| formula | space group | case | functional | remark | result | observed |
|---|---|---|---|---|---|---|
| Ca1 Cd1 Cl4 | C2/m | - | PBEsol+D3 | - | lowest optical-branch frequency at the BZ center (negative for an imaginary mode) 51.55 cm-1 | - |
| Mo3 Nb1 Se8 | P6̄m2 | - | rev-vdW-DF2 | - | crystallographic density D_x 6.726 g/cc; mean NN distance 2.557 Å; cell length a 3.339 Å; cell length c 25.88 Å; mean Nb-site bond distance (CN = 6) 2.586 Å | - |
| C4 Si3 Sn1 | P4̄3m | biaxially strained by +0.5% in the (111) plane | PBE0@PBE | - | theoretical lowest direct bandgap 3.115 eV | - |
| Br1 Cd1 In1 S2 | C2/m | - | r²SCAN | - | crystallographic density D_x 5.045 g/cc; mean NN distance 2.640 Å; cell length a 12.99 Å; lattice constant b 3.845 Å; cell length c 10.67 Å; cell angle beta (conventional cell) 113.4 deg | - |
| Ag2 In2 Se1 Te3 | Pm | Pm ordered phase, 58% dissimilar pairs | PET-MAD-S 1.6 (machine-learned potential) | - | Voigt–Reuss–Hill shear modulus 11.29 GPa; Hill-averaged Young's modulus 31.00 GPa; ω_max(Γ) of the simulation cell 226.2 cm-1; energy relative to the C2 ordering 33.71 meV atom⁻¹ | - |
| Cr3 Se4 | - | 2D sheet, uniaxially strained by +2% along a shortest lattice vector, transverse dimensions unchanged | PW91 | - | density of states within about 0.2 eV of the Fermi energy 0.466 states/eV per atom; spin polarization near the Fermi level 97.10 %; highest spin moment of any atom 3.347 Bohr magnetons | - |
| Mg1 O6 Sn2 Zn1 | R3 | biaxially strained by -2% in the (0001) plane | PBEsol | - | E(ε) − E(0) 10.76 meV atom⁻¹; mean in-plane normal stress in the tension-positive convention -7.372 GPa | - |
| Hf2 N5 Nb2 Ti1 | Immm | biaxially strained by +2.25% in the (010) plane | PBE | - | volume per atom 11.3 A^3/atom | - |
| Ga2AlNAs2 | I-4m2 | - | r²SCAN | - | theoretical lowest direct bandgap 0.210 eV | - |
| SnGeSi2O8 | C2 | +1.2% biaxial strain in the (001) plane | PBEsol | - | volume per atom 15.7 A^3/atom | - |
| Ag2 Na2 Se1 Te1 | P4mm | - | PBEsol | - | c44 13.81 GPa; VRH Poisson's ratio 0.320; aggregate compressional wave velocity V_P 3.178 km s⁻¹; transverse elastic wave velocity in the polycrystal 1.633 km s⁻¹; Debye characteristic temperature from elastic data 191.7 K | - |
| cubic perovskite CaTiO₃ | - | under 8 GPa pressure | BLYP | without LO-TO splitting | highest-frequency Γ mode without LO–TO splitting 605 cm-1 | - |
| Ba2 O8 Si2 Zr1 | P4bm | biaxially strained by -1.5% in the (001) plane | PBE | - | volume per atom 15.6 A^3/atom | - |
| Fe1 Ni1 | C2/m | (001) biaxial strain, ε_∥ = +1.5%, ε_⊥ = 0 | PBEsol | doubtful | E(ε) − E(0) 6.746 meV atom⁻¹ | - |
| Co6 Mo1 W1 | P6̄m2 | biaxially strained by -0.8% in the (112̄0) plane | EAM (force field) | - | volume per atom 12.7 A^3/atom | - |
| Ca1 Hf1 O6 Sc2 | R3̄ | under 3 GPa pressure | r2SCAN+rVV10 | doubtful | m_e* 1.44 m_0 | - |
| Ca1 Fe1 Nb1 O6 Pb1 | F4̄3m | - | MACE-MPA-0 (machine-learned potential) | - | lowest optical-branch frequency at the BZ center (negative for an imaginary mode) -193.0 cm-1 | - |
| ZnGePAs | R3m | - | vdW-DF-cx | - | density of states within about 0.2 eV of the Fermi energy 0.224 states/eV per atom; average v_F 4.392 10⁵ m/s | - |
| rock-salt CaS | Fm3̄m | - | PBEsol | - | volume per atom 22.4 A^3/atom | volume = 23.03 Å³/atom (diffraction) |
| Ga2 In1 O6 Sc1 | R3 | lattice parameters set to ScAl₂InO₆ values | PBE | doubtful | hole effective mass (harmonic mean over directions) 2.593 m_0 | - |
| inverse Heusler Mn₂CoAl | - | (001) biaxial strain, ε_∥ = +2.4%, ε_⊥ = 0 | MACE-MPA-0 (machine-learned potential) | - | E(ε) − E(0) 10.92 meV atom⁻¹; mean in-plane normal stress in the tension-positive convention 5.886 GPa | - |
| CsLaAl2Ge2 | Pmm2 | - | LDA | doubtful: it includes the strain energy of another functional's geometry | E_f -0.22 eV per atom | - |
| Pd1 Pt2 Si4 Ti1 | Pm | - | r²SCAN | - | cell length a 5.555 Å; lattice constant b 3.522 Å; cell length c 6.222 Å; crystallographic density D_x 8.959 g/cc; mean NN distance 2.454 Å; cell angle beta (conventional cell) 90.35 deg | - |
| AgCrSeTe | R3m | - | RPBE | - | density of states within about 0.2 eV of the Fermi energy 0.516 states/eV per atom; average v_F 3.261 10⁵ m/s; spin polarization near the Fermi level 96.17 %; highest spin moment of any atom 3.433 Bohr magnetons | - |
| In2Al2P3As | Pm | - | PBE | doubtful: it includes the strain energy of another functional's geometry | E_f -0.38 eV per atom | - |
| C1 Nb2 O1 | P3m1 | - | WC | doubtful: it includes the strain energy of another functional's geometry | E_f -0.86 eV per atom | - |
| Mo1 Pt1 | P3̄m1 | - | r²SCAN | - | volume per atom 15.6 A^3/atom | - |
| LiInF2 | P4/mmm | - | PBEsol | - | E_f -2.05 eV per atom | - |
| Al2 Ga1 O6 Sc1 | Cm | - | r²SCAN | doubtful: it includes the strain energy of another functional's geometry | E_f -3.01 eV per atom | - |
| Co1 Si1 V1 | F4̄3m | biaxially strained by +2% in the (001) plane | PBEsol | - | lowest optical-branch frequency at the BZ center (negative for an imaginary mode) 284.7 cm-1 | - |
| Pb1 Se1 Te1 Zn1 | P3m1 | - | PBE | - | volume per atom 34.6 A^3/atom | - |
| Ge1 Ta1 | Fm3̄m | - | PBE | - | VRH Poisson's ratio 0.321; aggregate compressional wave velocity V_P 4.487 km s⁻¹; transverse elastic wave velocity in the polycrystal 2.304 km s⁻¹; Debye characteristic temperature from elastic data 292.3 K | - |